{"formula": "PbZnTe2", "case": "sheet, -0.5% biaxial strain in its plane", "xc": "PBE0@PBE", "calculated band gap [eV]": 2.5}
{"formula": "TiSi", "sg": "Cmmm", "xc": "revPBE", "density of states within about 0.2 eV of the Fermi level [states/eV per atom]": 0.594, "mean Fermi velocity [10⁵ m/s]": 4.322}
{"formula": "ZrTaW4N6", "sg": "P3m1, No. 156", "case": "+1% biaxial strain in the (0001) plane", "xc": "PBEsol", "density of states within about 0.4 eV of the Fermi level [states/eV per atom]": 0.439, "mean in-plane stress, positive in tension [GPa]": 6.089}
{"formula": "B1 magnesium oxide", "xc": "GLLB-SC", "mean electron effective mass [m_e]": 0.41}
{"formula": "ZrTiSiGe", "sg": "Pm, No. 6", "case": "-1.6% uniaxial strain along [010]", "xc": "PBEsol", "volume [Å³/atom]": 16}
{"formula": "HfSnSe4", "sg": "P4/mmm", "case": "at 4 GPa", "xc": "r2SCAN", "lattice constant a [Å]": 4.602, "lattice constant c [Å]": 6.621, "density [g/cm³]": 7.261, "mean distance to the nearest neighbour [Å]": 2.788, "shortest distance from Sn to its first shell of neighbours [Å]": 2.909, "longest distance from Sn to its first shell of neighbours [Å]": 2.909}
{"formula": "CoWP", "sg": "Pnma, No. 62", "xc": "PBE", "volume [Å³/atom]": 12}
{"formula": "Sr2RuSnO6", "sg": "I4/m, No. 87", "case": "+4.5% uniaxial strain along [110]", "xc": "PBEsol", "density of states within about 0.2 eV of the Fermi level [states/eV per atom]": 0.425, "spin polarisation near the Fermi level [%]": -99.31, "largest spin moment on one atom [μB]": 1.387, "energy relative to the unstrained cell [meV/atom]": 15.07, "uniaxial stress, positive in tension [GPa]": 8.452}
{"formula": "YIn2AlO6", "sg": "R3, No. 146", "case": "+0.8% uniaxial strain along [0001]", "xc": "PBEsol", "mean electron effective mass [m_e]": 0.30}
{"formula": "zinc silicon nitride", "sg": "P3m1, No. 156", "case": "+2% uniaxial strain along [0001]", "xc": "PBE", "lattice constant a [Å]": 3.066, "lattice constant c [Å]": 5.371, "density [g/cm³]": 4.615, "mean distance to the nearest neighbour [Å]": 1.800, "shortest distance from Si to its first shell of neighbours [Å]": 1.670, "longest distance from Si to its first shell of neighbours [Å]": 1.670}
{"formula": "MgSc2O4", "sg": "I4/mmm, No. 139", "xc": "PBE", "mean electron effective mass [m_e]": 0.83}
{"formula": "In7AlN8", "sg": "Cm", "xc": "LDA", "calculated smallest direct gap [eV]": 0.146}
{"formula": "wurtzite gallium phosphide", "sg": "P63mc, No. 186", "expt.": "GaP (F-43m): formation enthalpy -103 kJ/mol, or -0.535 eV per atom (from red phosphorus, at 298 K, by solution calorimetry in liquid tin)", "xc": "PBE", "formation energy [eV/atom]": -0.4}
{"formula": "Cs3CoBr5", "sg": "I4/mcm", "case": "spins ferromagnetic", "xc": "PBE", "largest spin moment on one atom [μB]": 2.351}
{"formula": "Cd6S2SeTe3", "sg": "Cm, No. 8", "case": "-1% biaxial strain in the (001) plane", "xc": "HSE06@PBE", "calculated smallest direct gap [eV]": 1.332}
{"formula": "ordered WSe1.5Te0.5", "sg": "P3m1, No. 156", "case": "+1% biaxial strain in the (0001) plane", "xc": "PBE+D3(BJ)", "mean electron effective mass [m_e]": 0.48}
{"formula": "germanium carbide", "sg": "P3m1, No. 156", "case": "-3% biaxial strain in the (0001) plane", "xc": "GFN1-xTB (tight binding)", "volume [Å³/atom]": 12}
{"formula": "La2ScNbO7", "sg": "Ama2, No. 40", "xc": "LDA", "volume [Å³/atom]": 13}
{"formula": "gallium telluride", "case": "freestanding sheet, +1.2% biaxial strain in its plane", "xc": "LDA", "lowest optical phonon at the zone centre (negative if imaginary) [cm⁻¹]": 44.26}
{"formula": "tetragonal lithium metaborate", "case": "-1% uniaxial strain along [001]", "expt.": "unstrained LiBO2 (P21/c): optical gap 7.56 eV (vacuum-UV transmission cutoff)", "xc": "HSE06@PBE", "calculated band gap [eV]": 9.2}
{"formula": "half-Heusler ZrPdSn", "case": "+0.75% biaxial strain in the (111) plane", "xc": "HSE06", "calculated band gap [eV]": 0.6}
{"formula": "AsF5", "sg": "I4/m", "case": "at 1 GPa", "xc": "HSE06@PBE", "calculated smallest direct gap [eV]": 6.189}
{"formula": "14H-silicon carbide", "case": "+1.6% biaxial strain in the (0001) plane", "expt.": "unstrained SiC (P3m1): volume 10.35 Å³/atom (diffraction)", "xc": "Tersoff (force field)", "volume [Å³/atom]": 10}
{"formula": "VWS2Se2", "sg": "P-6m2", "xc": "optB88-vdW", "net magnetic moment [μB/atom]": 0.1}
{"formula": "NaAgTa2O6", "sg": "R3", "xc": "MACE-MPA-0 (machine-learned potential)", "volume [Å³/atom]": 12}
{"formula": "Y2Fe3Co5B2", "sg": "P6/mmm", "xc": "PBE", "lattice constant a [Å]": 5.019, "lattice constant c [Å]": 13.84}
{"formula": "H2SeO3", "sg": "P1, No. 1", "case": "at 4 GPa", "xc": "rev-vdW-DF2", "mean electron effective mass [m_e]": 0.95}
{"formula": "AuSbS2", "sg": "C2/m", "case": "at 0.5 GPa", "xc": "PBE+D3", "volume [Å³/atom]": 21}
{"formula": "fluorite-type cobalt disilicide", "expt.": "CoSi2 (Fm-3m): bulk modulus 158 GPa (298 K, 660 Å film on Si(100), from fitted C11 and C12, Brillouin scattering)", "xc": "r2SCAN", "bulk modulus [GPa]": 197}
{"formula": "La2NiTiO6", "sg": "P4/mmm, No. 123", "xc": "PET-OMat-S (machine-learned potential)", "volume [Å³/atom]": 12}
{"formula": "SrZrN2", "sg": "R-3m, No. 166", "case": "-2.4% biaxial strain in the (0001) plane, other dimensions held", "xc": "LDA", "lowest optical phonon at the zone centre (negative if imaginary) [cm⁻¹]": 133.6}
{"formula": "strontium magnesium tungstate", "sg": "I4/m, No. 87", "case": "at 5 GPa", "xc": "PET-MAD-S 1.6 (machine-learned potential)", "volume [Å³/atom]": 12}